rhombohedral Ga6Si5 (R-3c) by r²SCAN -> formation energy 0.15 eV per atom
Al31RhO48 (R3) by r²SCAN -> formation energy -3.23 eV per atom
orthorhombic AlV72Ge23N24 (Fmm2) by r²SCAN (remark: the magnetic order is undecided) -> total magnetic moment per atom 0.01 μB per atom
monoclinic Nb3TaSe2 (C2/m) by r²SCAN -> elongation of the Wulff shape 1.65, degree of flatness of the equilibrium particle shape 1.38, percentage of total facet area from the dominant form in the equilibrium morphology 42 %, weighted surface energy of the Wulff shape 1.04 J/m², formation energy ΔEf for a 5 nm crystallite -0.430 eV per atom, Wulff shape sphericity Ψ 0.83
hexagonal CuScGe (P-62m) by r²SCAN -> elongation of the Wulff shape 1, degree of flatness of the equilibrium particle shape 1, percentage of total facet area from the dominant form in the equilibrium morphology 47 %, weighted surface energy of the Wulff shape 1.54 J/m², formation energy ΔEf for a 5 nm crystallite -0.511 eV per atom, Wulff shape sphericity Ψ 0.95
triclinic Ti2Fe4O9 (P-1) by r2SCAN+U -> atomic volume 10.5 Å3/atom
tetragonal PbCa5Ge2 (I4/mcm) by r2SCAN+rVV10 -> formation energy -0.77 eV per atom
tetragonal CuNaO (I4/mmm) by r²SCAN -> atomic volume 14.9 Å3/atom; vs measured: volume = 15.27 Å³/atom (diffraction)
Ta2Te3 (C2/m) by r2SCAN+rVV10 -> atomic volume 26.6 Å3/atom; vs measured: volume = 25.83 Å³/atom (diffraction)
tetragonal CuCa2O2Cl2 (I4/mmm) by r2SCAN+rVV10 -> formation energy -2.41 eV per atom
hexagonal SnNi3La3 (P63/m) by r²SCAN -> G-modulus 19 GPa, Young modulus 50 GPa
trigonal K3BrCl2 (P-3m1) by TDDFT on the F centre (PBE0, in an embedded cluster) -> TDDFT mean energy of the F-centre absorption band 2.39 eV, lowest F-center absorption energy (TDDFT) 2.24 eV, energy splitting ΔE of the F center's optical absorption band in TDDFT 0.23 eV
olivine-type Ca2GeO4 by r²SCAN -> hydrogenic donor ionization energy ED 147.6 meV, donor Bohr radius 6.47 Å, ε_static (point-charge screening) 7.8
(110)-oriented B2 ZnAu surface (Pm-3m) by RPBE -> OH adsorption energy (RPBE) 0.25 eV, adsorption energy of atomic chlorine at the GGA-RPBE level -0.44 eV, energy of adsorption of Cl minus that of OH using the Hammer–Hansen–Nørskov revised PBE (RPBE) functional -0.685 eV
trigonal Pb3TeSe2 (P-3m1) by vdW-DF3-opt2 -> total magnetic moment per atom 0.00 μB per atom
Ca3MoO6 (P21/c), ion: H, by: interstitial, directions: 1 by r2SCAN (on a learned potential's structures, which DFT didn't relax again where its forces were small, with any size correction from that potential's own relaxations) -> migration energy Em of H_i along the easiest route 0.6 eV
Tb4ZnSi3 (Pmm2) by r²SCAN (remark: 4f moments left out; the magnetic order is undecided) -> total magnetic moment per atom 0.00 μB per atom
(100)-oriented orthorhombic MgSiN2 surface (Pna21) by r2SCAN+rVV10 -> E_surf 2.28 J/m²
cubic CuW7Ta24 (Fm-3m) by r²SCAN -> ρ 17.11 g/cc, E_compound − E_competing phases 46 meV/atom, cohesive energy 7.84 eV per atom, density of states at the Fermi energy 0.97 per eV per atom
(131)-oriented orthorhombic CuZr3O surface (Cmcm) by r²SCAN -> E_surf 1.82 J/m²
rhombohedral Pt4Ni3 (R3) by r²SCAN -> bulk modulus B 220 GPa
Pd14Ru2OTe16 (Amm2), no spin by r²SCAN -> ρ 8.86 g/cc, cohesive energy 3.62 eV per atom, density of states at the Fermi energy 0.531 per eV per atom
cubic AlNb6Ta (Pm-3) by r²SCAN -> calculated energy gap 0.00 eV
wolframite-type NbScO4, Mg_Sc defect by the study of a defect (r2SCAN, against HSE06's band edges, with one trapped carrier's self-interaction removed) -> dopant formation energy at mid-gap 0.08 eV